Simulation summary

crystal & space group & method & result & observed \\
\hline
Cd$_{5}$MnO$_{11}$H$_{7}$F$_{2}$ & P3m1 & HSE & calculated least direct gap 2.95 eV; calculated band gap with spin-orbit coupling 2.85 eV & - \\
Be$_{2}$B$_{6}$O$_{11}$ & P1 & HSE & calculated least direct gap 8.85 eV & - \\
ZnMgSe$_{2}$ & R3m & HSE & calculated least direct gap 2.68 eV; density 4.15 g/cm³ & - \\
CaMo2O4 & Fd-3m & r2SCAN+U & calculated least direct gap 3.21 eV & - \\
VCrCaNaO$_{4}$ & P2/m & HSE & calculated least direct gap 2.36 eV & - \\
alpha-Mg$_{2}$P$_{2}$O$_{7}$ & - & HSE & calculated least direct gap 7.33 eV & - \\
RuCu$_{2}$O$_{3}$ & P-1 & r²SCAN & calculated least direct gap 0.26 eV & - \\
InRbSiO$_{4}$ & R-3 & r2SCANh & calculated least direct gap 4.31 eV; density 3.80 g/cm³; energy above competing phases 140 meV/atom & - \\
MoLuO$_{3}$ & Immm & r²SCAN & calculated least direct gap 0.65 eV & - \\
Sn$_{2}$In$_{2}$S$_{5}$ & P2$_{1}$/m & r2SCAN+rVV10 & calculated least direct gap 0.57 eV & - \\
Al$_{3}$O$_{3}$N & R-3m & HSE & calculated least direct gap 5.86 eV & - \\
AgI & P-42$_{1}$m & HSE & calculated least direct gap 2.61 eV; calculated band gap with spin-orbit coupling 2.07 eV & AgI (P63mc): band gap 2.8 eV; AgI (phase not stated): band gap 2.8 eV (direct) \\